First-principles data

crystal & symmetry & case & expt. & method & remark & result \\
\hline
PdBaTe$_{2}$O$_{6}$ & C2/c, #15 & - & - & vdW-DF3-opt2 & doubtful & effective mass of electrons 3.96 mₑ \\
boron phosphide (BP) & P$\bar{6}$m2, #187 & -2% uniaxial strain along [1-100] & unstrained BP (F-43m): volume 11.77 Å³/atom (diffraction) & r2SCAN+rVV10 & - & mean atomic volume 16.2 Å3/atom \\
Pt$_{2}$PdFe & P4/mmm, #123 & -0.75% uniaxial strain along [110] & - & LAK & doubtful & mean Fermi velocity ⟨v$_{F}$⟩ 4.345 10⁵ m/s; spin polarization near the Fermi level -53.62 % \\
GaAl$_{5}$Ni$_{2}$Ru$_{4}$ & I4/mmm, #139 & - & - & PET-OMat-S (machine-learned potential) & - & bulk elastic modulus 178 GPa \\
AgZnCl$_{3}$ & P$\bar{3}$1m, #162 & - & - & GW (G0W0 from r2SCAN) & - & computed energy band gap 4.47 eV \\
Ca3ZnO4 & I4/mmm & - & - & MACE-MPA-0 (machine-learned potential) & - & wavenumber of the lowest-lying optical phonon at the Brillouin zone centre (negative if imaginary) -126.7 1/cm \\
PbSe2O6 & P21/c & - & a = 4.811, b = 8.768, c = 7.079 Å (single crystal, single-crystal X-ray diffraction, on the paper's own axes); PbSe2O6 (monoclinic): density 5.461 g/cm³ (X-ray diffraction) & r²SCAN & - & volumetric mass density 5.261 g/cc; mean nearest-neighbour distance 1.758 Å; a 4.866 Å; unit-cell parameter b 8.868 Å; lattice parameter c 7.181 Å; β (conventional cell) 110.0 ° \\
CsRbLi2Zn2O4 & C222 & - & - & r²SCAN & doubtful & directionally averaged hole effective mass (harmonic mean) 2.512 mₑ \\